DFT results

Crystal & Space group & System & Functional & Remark & Calculated bandgap of the PV cell absorber [eV] & expt. \\
\hline
ordered ZnSe$_{0.5}$S$_{0.5}$ & Pca2$_1$, orthorhombic & light: 405, lifetime: 1, gap: HSE06, bands: semilocal, shift: -0.2 & HSE06, with r2SCAN's spin-orbit correction and a shift set by hand & with an input set by hand & 2.67 & - \\
Cd$_3$BeTe$_4$ & Cmc2$_1$, orthorhombic & - & HSE06, with r2SCAN's spin-orbit correction & - & 1.75 & - \\
Ca$_2$AsI & R$\bar{3}$m, rhombohedral & light: 450, lifetime: 1, gap: G0W0, bands: semilocal & G₀W₀@r2SCAN, with r2SCAN's spin-orbit correction & - & 2.98 & - \\
kesterite Cu$_2$MgSnS$_4$ & - & light: sun, lifetime: 1, gap: HSE06, bands: semilocal & HSE06, with r2SCAN's spin-orbit correction & - & 1.52 & Cu2MgSnS4 (I-4): band gap 1.55 eV (film, optical absorption) \\
ZnGa$_2$SnN$_4$ & Pna2$_1$, orthorhombic & - & HSE06, with r2SCAN's spin-orbit correction & - & 2.06 & - \\
CdZn$_2$TeSe$_2$ & Cc, monoclinic & - & HSE06, with r2SCAN's spin-orbit correction & - & 1.73 & - \\
LiInGe$_2$P$_4$ & I$\bar{4}$, tetragonal & light: 520, lifetime: 1, gap: HSE06, bands: semilocal & HSE06, with r2SCAN's spin-orbit correction & - & 1.88 & - \\
ZnInAlAs$_2$Te & Cm, monoclinic & light: sun, lifetime: 1, gap: HSE06, bands: semilocal & HSE06, with r2SCAN's spin-orbit correction & - & 1.55 & - \\
CdZn3Si4As8 & P-4 & light: 638, lifetime: 1, gap: HSE06, bands: semilocal & HSE06, with r2SCAN's spin-orbit correction & - & 1.73 & - \\
InGa3N4 & I-42m & light: 520, lifetime: 1, gap: HSE06, bands: semilocal & HSE06, with r2SCAN's spin-orbit correction & - & 2.15 & InGa3N4 (alloy, P63mc): band gap 2.55 eV (film, 105 nm, 295 K, optical transmission) \\
chalcopyrite LiInTe2 & I-42d & light: lamp, lifetime: 1, gap: HSE06, bands: semilocal & HSE06, with r2SCAN's spin-orbit correction & - & 2.04 & band gap 1.5 eV (tetragonal, direct) \\
KMgSb & P4/nmm, tetragonal & light: 520, lifetime: 1, gap: HSE06, bands: semilocal & HSE06, with r2SCAN's spin-orbit correction & - & 1.70 & - \\